| formula | space group | system | theory | remark | result | measured |
|---|---|---|---|---|---|---|
| orthorhombic Co3Pd | Imm2, no. 44 | -3% [100] uniaxial strain, lateral dimensions fixed | PBEsol | - | nearest-neighbor distance averaged over all atoms 2.467 angstrom; shortest Pd nearest-neighbour distance 2.491 angstrom; d_max from Pd to its first coordination shell 2.547 angstrom | - |
| marcasite-type RuSb2 | Pnnm | - | PBE | - | d_max from Ru to its first coordination shell 2.678 angstrom | - |
| La2MnAlO6 | R-3 | - | PBE | - | lattice constant a 5.520 angstrom; c lattice constant 13.33 angstrom; density 6.454 g/cc; nearest-neighbor distance averaged over all atoms 2.036 angstrom | - |
| monoclinic Mg3CdHg2Te6 | Pm, no. 6 | - | PBE | - | density 5.264 g/cc; nearest-neighbor distance averaged over all atoms 2.834 angstrom; lattice constant a 8.063 angstrom; b-axis lattice constant 4.661 angstrom; c lattice constant 11.35 angstrom; lattice parameter β (conventional cell) 90.04 deg | - |
| MnSiN2 | Cm | -1.5% uniaxial strain along [001] | PBEsol | - | mean atomic volume 9.4 A^3/atom | unstrained MnSiN2 (Pna21): volume 10.83 Å³/atom (diffraction) |
| Cd3ZnSSe3 | Pm | +2.4% biaxial strain in the (001) plane, other dimensions held | PET-OMat-S (machine-learned potential) | - | E(ε) − E(0) 10.27 meV/atom; half-trace of the in-plane stress tensor (compression negative) 2.384 GPa | - |
| WSeTe | - | sheet, +2.4% biaxial strain in its plane | HSE06@PBE | - | conduction band minimum below the vacuum level 3.51 eV | - |
| alpha-Cr2O3 | - | ε_biax = +0.5% in the (11-20) plane | PBEsol | - | lattice constant a 4.859 angstrom; c lattice constant 13.81 angstrom; density 5.393 g/cc; nearest-neighbor distance averaged over all atoms 1.941 angstrom; shortest O nearest-neighbour distance 1.941 angstrom; d_max from O to its first coordination shell 2.004 angstrom | unstrained Cr2O3 (corundum, R-3c): a = 4.961 Å (298 K); unstrained Cr2O3 (hexagonal, R-3c): density 5.2 g/cm³ |
| monoclinic HfZrCN | Cm, no. 8 | +1.6% [100] uniaxial strain, lateral dimensions fixed | vdW-DF-cx | - | average DOS within approximately ±0.4 eV of the Fermi level 0.233 states/eV per atom | - |
| monoclinic CuIn4AuSn4 | C2, no. 5 | +1.5% (001) biaxial strain, out-of-plane dimension fixed | PBEsol | doubtful | E(ε) − E(0) 3.834 meV/atom | - |
| tetragonal Pb2ZrNbO6 | I4mm, no. 107 | - | MACE-MPA-0 (machine-learned potential) | - | C44 16.10 GPa; Poisson's ratio (Voigt–Reuss–Hill average) 0.378; longitudinal sound velocity vl (polycrystalline) 4.267 km s⁻¹; transverse wave speed cT in a polycrystalline solid 1.891 km s⁻¹; Debye temperature from elastic constants 258.9 K | - |
| Fe3CoPd8 | P2/m | - | PET-OMat-S (machine-learned potential) | - | frequency of the lowest Γ-point optical mode (negative values denote imaginary frequencies) 67.24 1/cm | - |
| V6GeSi | Pm-3 | +2.4% uniaxial strain along [001], other dimensions held | SevenNet-l3i5 (machine-learned potential) | - | E(ε) − E(0) 5.830 meV/atom; σ_uniaxial (tensile > 0) 5.813 GPa | - |
| tetragonal Ti2HfCN2 | I4/mmm, no. 139 | - | PET-OMat-S (machine-learned potential) | - | mean atomic volume 10.7 A^3/atom | - |
| monoclinic LiTaO3 | C2/c, no. 15 | -3% (100) biaxial strain, out-of-plane dimension fixed | PBE | - | CBM effective mass 1.94 mₑ | - |
| calcite-type ZnCO3 | - | ε_biax = +1% in the (0001) plane | PBEsol | - | lattice constant a 4.712 angstrom; c lattice constant 14.73 angstrom; density 4.412 g/cc; nearest-neighbor distance averaged over all atoms 1.460 angstrom; shortest Zn nearest-neighbour distance 2.117 angstrom; d_max from Zn to its first coordination shell 2.117 angstrom | unstrained ZnCO3 (R-3c): density 4398 kg/m³ (293 K); unstrained ZnCO3 (smithsonite, R-3c): a = 4.653, c = 15.026 Å |
| Mg2CdZn5Se8 | R3m | -1% biaxial strain in the (0001) plane | PBE | - | out-of-plane strain normal to (0001) 0.675 % | - |
| trigonal Mo3Nb3Al2C4 | P-3m1, no. 164 | - | PBE | - | average DOS within approximately ±0.4 eV of the Fermi level 0.501 states/eV per atom | - |
| tetragonal Dy2Ni2In | P4/mbm, no. 127 | - | PBE | - | lattice constant a 7.375 angstrom; c lattice constant 3.659 angstrom | - |
| monoclinic MgCdZn2S4 | Pm, no. 6 | - | PBEsol | - | orientationally averaged effective hole mass (harmonic average) 0.473 mₑ | - |
| tetragonal Mg4GeSiO8 | I-4, no. 82 | - | SevenNet-0 (machine-learned potential) | without LO-TO splitting | highest Γ-point phonon frequency 875 1/cm | - |
| cubic BaSrTi2O6 | Fm-3m, no. 225 | - | WC | doubtful: it includes the strain energy of another functional's geometry | ΔHf -3.22 eV per atom | - |
| Cd5S3Se2 | R3m | +0.75% uniaxial strain along [0001] | PBE+D4 | - | mean atomic volume 26.8 A^3/atom | - |
| orthorhombic SnZn2Se3 | Immm, no. 71 | - | PBEsol | - | density 6.482 g/cc; nearest-neighbor distance averaged over all atoms 2.658 angstrom; lattice constant a 3.857 angstrom; b-axis lattice constant 5.595 angstrom; c lattice constant 11.55 angstrom; average of the 6 shortest interatomic distances from the Sn site 2.837 angstrom | - |
| tetragonal Sr2RuNbO6 | P4/mmm, no. 123 | at 1.5 gigapascals | PBEsol | - | total magnetic moment per atom 0.01 Bohr magnetons per atom | - |
| TaWTe4 | - | ultrathin sheet, isotropic in-plane strain of -1% | LDA+SOC | - | E_vac − EF 5.03 eV | - |
| trigonal CoPdNi | P3m1, no. 156 | - | PBEsol | - | total magnetic moment per atom 0.92 Bohr magnetons per atom | - |
| monoclinic Sr2HfZrN4 | C2/m, no. 12 | +4.5% [100] uniaxial strain, lateral dimensions fixed | vdW-DF-C09 | doubtful: the gap is so narrow that the bands may be crossed or inverted | computed band gap Eg 0.08 eV | - |
| Pd2Ni2GeSi3 | Pm | - | WC | - | mean atomic volume 13.8 A^3/atom | - |
| rhombohedral CoZnO3 | R-3, no. 148 | -0.5% uniaxial strain parallel to [0001] | MACE-MPA-0 (machine-learned potential) | - | E(ε) − E(0) 0.124 meV/atom; σ_uniaxial (tensile > 0) -0.838 GPa | - |
| rhombohedral TaMo3N4 | R-3m, no. 166 | at 1.5 gigapascals | PBEsol | - | mean atomic volume 10.0 A^3/atom | - |
| YLuSi2O7 | C2 | +1.6% uniaxial strain along [001] | r2SCAN | - | lattice constant a 6.803 angstrom; b-axis lattice constant 8.854 angstrom; c lattice constant 4.808 angstrom; density 5.063 g/cc; nearest-neighbor distance averaged over all atoms 1.739 angstrom; shortest Y nearest-neighbour distance 2.237 angstrom | - |